First-principles data

| Formula | Symmetry | Case | Functional | Calculated band gap [eV] | experiment |
|---|---|---|---|---|---|
| SrCaC2H4O6Cl2 | Cm | - | HSE06@PBE | 5.27 | - |
| ordered AlSb0.5As0.25P0.25 | P-42m | - | HSE06@PBE | 1.26 | - |
| K2ClBr | P4/mmm | - | DFT-PBE | 4.61 | - |
| ordered Mg0.5Zn0.5SiN2 | Pc | - | HSE06+D3(BJ) | 4.80 | - |
| SbAs | R3m | - | HSEsol | 0.00 | band gap = 0 eV (metallic, no gap) |
| Ta2NbRu3 | P4/mmm | (110) surface, 8.6 Å film | DFT-PBEsol | 0.00 | - |
| GeSiN2O | P21 | - | HSE06@PBE | 5.36 | - |
| HfSiO4(110) surface | I41/amd | 4.7 Å thick layer | PBE0@PBE | 6.45 | bulk HfSiO4 (amorphous): band gap = 6.0 eV |
| ordered Cs0.5Li0.5Cl | P4/nmm | - | HSE06+D3(BJ) | 6.34 | - |
| Pb6S5Se | P-3m1 | (10-10) surface, 3.6 Å film | HSE06@PBE | 1.49 | - |
| InGa2As3(010) surface | Imm2 | 12.5 Å thick layer | DFT-PBE | 0.68 | - |
| ordered W0.5Mo0.5S1.25Se0.75 | Pm | - | DFT (LDA) | 0.71 | - |
| ordered ScIn0.5Ga0.5O3 | P-3m1 | - | rSCAN | 2.68 | - |
| alpha-cristobalite-like CO2(001) surface | - | 9.9 Å thick layer | DFT-PBE | 5.57 | - |
| Pb2HfTiO6 | P4/mmm | - | PBE+U | 2.35 | - |
| GeSiC(010) surface | Imm2 | 6.8 Å thick layer | DFT-PBEsol | 0.00 | - |
| K2TeO3 | P-3 | - | DFT (r2SCAN) | 3.89 | - |
| MnP-type ZrTe(001) surface | - | 7.0 Å thick layer | DFT (LDA) | 0.00 | - |
| TiO2 | - | (001)-oriented film, with a thickness of about 14 Å | hybrid DFT (HSE06) | 4.12 | - |
| Ba4BiAs | Cmcm | - | DFT-PBE | 0.00 | - |
| ordered Zn0.5Cd0.25Hg0.25S | P-42m | - | DFT-PBE | 0.91 | - |
| LiAgF2(110) surface | I-42d | 5.5 Å thick layer | HSE06@PBE | 4.00 | - |
| Li2HCl(11-20) surface | R-3m | 11.6 Å thick layer | HSE06@PBE | 4.64 | - |
| ordered Cd0.5Zn0.5O | - | (11-20)-oriented film, slab thickness of about 8 Å, indexed in the ordered cell, Cd atoms nearest the surface replaced with Sn | DFT-PBEsol | 1.36 | - |
| α-SnO | P4/nmm | two-dimensional structure, 4 monolayers | vdW-DF-cx | 0.31 | SnO (P4/nmm): optical gap = 4.2 eV (nanostructure, 1 layer, electron energy-loss onset) |
| GaAlN2 | Pmc21 | - | HSE06@PBE | 4.13 | - |
| HfTaSi(010) surface | Pnma | 5.4 Å thick layer | optB88-vdW | 0.00 | - |
| alpha-GeSe | Pnma | two-dimensional structure, 3 monolayers | hybrid DFT (HSE06) | 1.41 | GeSe (Pnma): band gap = 1.26 eV (nanostructure, 4 layers, diffuse reflectance) |
| Mg3CdZn2O6 | Cm | - | DFT-PBEsol | 1.43 | - |
| RbMnBr3(10-10) surface | P63/mmc | 13.2 Å thick layer | DFT-PBE | 1.24 | - |
| ordered Hf0.5Zr0.5O2 | P21/m | - | HSE06@PBE | 6.24 | - |
| ordered Si0.5Sn0.5(11-20) surface | P3m1 | hydrogen-terminated film, 8.5 Å thick | DFT-PBE | 1.35 | - |